As measured, ZnSe (F-43m) has a volume of 22.76 Å³/atom (diffraction).
Task: estimate the PBE0 result for ZnSe (Cmc21).
Answer: atomic volume 23.1 A^3/atom

Task: estimate the hybrid DFT (HSE06) result for Y-site In in AlB2-type YSi2 (substituted fraction x = 1/8).
Answer: density of states N(E) averaged over approximately EF ± 0.4 eV 0.453 states/eV per atom